YTl2GaSe4 (space group P2/m) (on the lattice of ScTl2GaSe4) was studied in DFT (PBEsol), where its ⟨dNN⟩ equals 2.783 angstrom and its average Y-site bond length (6 nearest neighbors) equals 2.791 angstrom. Within r2SCAN meta-GGA, a 2D sheet of SnWSe4 is found to have a computed band gap of 0.00 eV. MgZn3P2S (space group #123) was studied in r2SCAN meta-GGA, where its volume equals 18.6 Å3/atom. ordered In0.2Ga0.8As (space group #160) (at 4 GPa) was studied in DFT (PBEsol), where its volume change equals -5.293 %. HfZrS3Se (space group P3m1) was studied in PBE+D3(BJ), where its lowest optical phonon frequency at Γ (imaginary shown as negative) equals 27.94 1/cm. Within r2SCAN meta-GGA, ZnY6SiN8 (space group #6) is found to have a computed minimum vertical band gap of 1.586 eV. Within MACE-MPA-0 (machine-learned potential), InAl2As3 (space group #156) is found to have a volume of 25.2 Å3/atom. Within DFT (PBEsol), Pt3Ag (space group #65) (-1.5% uniaxial strain along [001]) is found to have an electronic density of states near the Fermi level (within about 0.2 eV) of 0.866 states/eV per atom, a ΔE vs. the undeformed cell of 3.348 meV per atom and a uniaxial stress (+ tensile, − compressive) of -4.877 GPa. Within DFT-LDA, MnNiP (space group #189) (-1.5% biaxial strain in the (0001) plane) (remark: doubtful) is found to have a magnetic moment per atom of 0.64 Bohr magnetons per atom. wurtzite magnesium telluride (space group #186) (-1.5% biaxial strain in the (0001) plane) was studied in MACE-MPA-0+D3(BJ) (machine-learned potential), where its volume equals 32.5 Å3/atom. Measurements on unstrained MgTe (P63mc) find a volume of 33.00 Å³/atom (diffraction). Within r2SCAN meta-GGA, ordered Si0.5Ge0.5 (space group #119) is found to have a volume of 16.9 Å3/atom. ordered Ga0.25Al0.75Sb0.5As0.5 (space group #6) (+2% uniaxial strain along [010], other dimensions held) was studied in DFT (PBEsol), where its ΔE vs. the undeformed cell equals 3.287 meV per atom and its uniaxial stress (+ tensile, − compressive) equals 2.049 GPa. Within DFT (PBE), a 2D sheet of tungsten telluride (WTe2) is found to have a computed minimum vertical band gap of 1.063 eV. aluminum (Al) was studied in CHGNet 0.3.0 (machine-learned potential), where its volume equals 16.5 Å3/atom. Measurements on Al (Fm-3m) find a volume of 16.41 Å³/atom (diffraction). YSc3InN5 (space group #107) was studied in DFT (PBEsol), where its a equals 3.257 angstrom, its lattice parameter c equals 22.91 angstrom, its ρ equals 5.586 g/cm3 and its ⟨dNN⟩ equals 2.232 angstrom. tribarium tungstate (Ba3WO6) (space group #148) (+1.6% biaxial strain in the (0001) plane, other dimensions held) was studied in r2SCAN meta-GGA, where its computed band gap equals 3.35 eV.